{"formula": "HfO2", "sg": "Pca21", "xc": "SevenNet-l3i5+D3(BJ) (machine-learned potential)", "volume [Å³/atom]": 11.1, "experiment": "HfO2 (P21/c): volume 11.53 Å³/atom (diffraction)"}